BaAl2ZrO6 (space group R32) was studied in rigid-ion Morse (force field), where its volume equals 10.9 Å³/atom.
Mo₃Ni₂Si₁₀ (space group I4/mmm) was studied in DFT-PBE, where its energy of formation equals -0.20 eV/atom.
ordered Ge₀.₁₂₅Si₀.₈₇₅ (space group Amm2) ((100) biaxial strain, ε = +0.5%) was studied in rSCAN, where its computed smallest direct gap equals 0.801 eV.
Within HSE03, GeBi₄Te₇ (space group P-3m1) ((0001) biaxial strain, ε = +1.5%) (remark: doubtful: the step to a band edge, which was taken from another method's bands, may not hold here) is found to have a computed smallest direct gap of 0.540 eV. Experiment gives unstrained GeBi4Te7 (P-3m1) a band gap of 0.22 eV (0 K, intrinsic conductivity against temperature).
AlB₃P₄ (space group Amm2) was studied in rVV10, where its volume equals 18.6 Å³/atom.
BN (space group P-6m2) was studied in rev-vdW-DF2, where its elastic constant C33 equals 36.11 GPa and its elastic constant C44 equals 6.21 GPa.
ordered Sn₀.₂₅Ge₀.₇₅ (space group R3m) was studied in r²SCAN+D3(BJ), where its volume equals 25.6 Å³/atom.
Within SCAN, Cr₂CN (space group P-6m2) (uniaxial strain ∥ [0001]: -3%) is found to have a density of states within about 0.2 eV of the Fermi level of 0.455 states/eV per atom.
Within DFT-PBE, Pb₂SnTiO₆ (space group P4mm) is found to have a lattice constant a of 5.662 Å, a density of 8.104 g/cm³ and a mean distance to the nearest neighbour of 2.063 Å.
MnPtAgPb (space group P-42m) was studied in SevenNet-0 (machine-learned potential), where its energy of formation equals 0.09 eV/atom.
Within PBE+D3(BJ), V₂WMoS₈ (space group P-6m2) (uniaxial strain ∥ [1-100]: -1%) is found to have a mean transverse strain of 0.186 %.
zinc-blende gallium antimonide (at 2 GPa) was studied in SCAN, where its computed band gap equals 0.23 eV. Experimentally, GaSb (cubic, F-43m) at ambient pressure has a band gap of 0.7 eV (300 K).
Within SevenNet-0 (machine-learned potential), gadolinium scandate (GdScO₃) (space group P3m1) is found to have a volume of 13.0 Å³/atom. In experiments on GdScO3 (Pnma), the volume is 12.47 Å³/atom (diffraction).
Within DFT-PBE, Au₄Zn (space group R-3m) ((0001) biaxial strain, ε = +1.2%) (remark: doubtful) is found to have a density of states within about 0.2 eV of the Fermi level of 0.316 states/eV per atom and an energy relative to the unstrained cell of 2.478 meV/atom.
Within DFT-PBE, NaLiAl₂O₄ (space group Pc) ((100) biaxial strain, ε = +1%) is found to have a mean electron mass of 0.45 m_e.
Within SevenNet-l3i5 (machine-learned potential), aluminum niobate (AlNbO₄) (space group P2₁/c) is found to have a shear modulus (Hill average) of 115.9 GPa, a Young's modulus (Hill average) of 301.3 GPa, a Poisson's ratio (Hill average) of 0.300, a longitudinal speed of sound in a polycrystal of 8.779 km/s, a transverse speed of sound in a polycrystal of 4.690 km/s and an elastic Debye temperature of 732.3 K.
Nb₂TiVO₈ (space group Cmm2) was studied in DFT-PBE, where its density of states within about 0.4 eV of the Fermi level equals 0.428 states/eV per atom, its spin polarisation near the Fermi level equals 56.24 % and its largest spin moment on one atom equals 1.822 μB.
Within GFN1-xTB (tight binding), ordered Sn₀.₂₅Si₀.₇₅ (space group P3m1) (in the unit cell of GeSi₃) is found to have a lowest optical phonon at the zone centre (negative if imaginary) of 18.32 cm⁻¹.
YTi₄Cu₃O₁₂ (space group Im-3) (+1.6% strain along [111], no Poisson relaxation) was studied in DFT-PBE, where its net moment equals 0.10 μB/atom.
HfW₃N₄ (space group Cmmm) was studied in vdW-DF-C09, where its density of states within about 0.2 eV of the Fermi level equals 0.459 states/eV per atom.
Fe₂CoNi₅ (space group P4/mmm) was studied in PET-OMat-S (machine-learned potential) (remark: without LO-TO splitting), where its top optical phonon equals 279 cm-1.
SnPbSi₂O₈ (space group Imm2) (at 5 GPa) was studied in DFT-r2SCAN, where its computed smallest direct gap equals 1.982 eV.
Mg3ZnO4 (space group Cmmm) was studied in DFT-HSE06, where its computed band gap equals 4.95 eV.
TiTaWN₃ (space group Pm) was studied in DFT-r2SCAN, where its lattice constant a equals 5.746 Å, its lattice constant b equals 2.892 Å, its lattice constant c equals 7.546 Å, its density equals 12.32 g/cm³, its mean distance to the nearest neighbour equals 2.162 Å and its β of the conventional cell equals 102.1 °.
W2TiGeSi5 (space group I4mm) (+2% biaxial strain in the (001) plane) was studied in DFT-PBE, where its density of states within about 0.2 eV of the Fermi level equals 0.250 states/eV per atom.
Within MACE-MPA-0 (machine-learned potential), Pd₅NiGe₃ (space group Amm2) is found to have a shear modulus (Hill average) of 39.38 GPa, a Young's modulus (Hill average) of 108.6 GPa, a Poisson's ratio (Hill average) of 0.378, a longitudinal speed of sound in a polycrystal of 4.492 km/s, a transverse speed of sound in a polycrystal of 1.987 km/s and an elastic Debye temperature of 271.0 K.
CoNiPI (space group P3m1) (on the lattice of CoNiPBr) was studied in DFT (LDA), where its net moment equals 0.38 μB/atom.
half-Heusler HfNiSi ((001) in-plane biaxial strain of +3%, no out-of-plane cell relaxation) was studied in DFT-PBE, where its hole mass (harmonic mean over directions) equals 0.540 m_e, its energy relative to the unstrained cell equals 29.13 meV/atom and its mean in-plane stress, positive in tension equals 9.118 GPa.
Within optB86b-vdW, CoAgSn8 (space group C222) is found to have a volume of 24.0 Å³/atom.
Within BLYP, MnZnSe2 (space group P3m1) is found to have a net moment of 1.25 μB/atom.
GePb₆C (space group Pm) was studied in DFT-PBEsol, where its density of states within about 0.2 eV of the Fermi level equals 0.455 states/eV per atom.
AlB₂N₃ (space group R32) was studied in rVV10, where its volume equals 10.5 Å³/atom.